{"compound": "monoclinic Ti6VGa5", "space_group": "P2/m", "method": "r2SCAN", "bulk elastic modulus [GPa]": 120}
{"compound": "orthorhombic Bi2TeS2", "space_group": "Pnma", "method": "r²SCAN+rVV10", "bulk elastic modulus [GPa]": 22}
{"compound": "Cs2Pd3Te4", "space_group": "Fmmm", "method": "r²SCAN+rVV10", "bulk elastic modulus [GPa]": 21}
{"compound": "orthorhombic LaAu7Al5", "space_group": "Imm2", "method": "r2SCAN", "bulk elastic modulus [GPa]": 111}
{"compound": "double perovskite Ba2MgWO6", "method": "r²SCAN+U", "bulk elastic modulus [GPa]": 135, "experiment": "bulk modulus = 137 GPa (powder, high-pressure equation of state)"}
{"compound": "Sr5Ge3", "space_group": "I4/mcm", "method": "r²SCAN+rVV10", "bulk elastic modulus [GPa]": 33}
{"compound": "orthorhombic Pr6ZnN4", "space_group": "Cmcm", "method": "r2SCAN", "bulk elastic modulus [GPa]": 88}
{"compound": "monoclinic LiZnGaSe3", "space_group": "Cm", "method": "r²SCAN+rVV10", "bulk elastic modulus [GPa]": 48}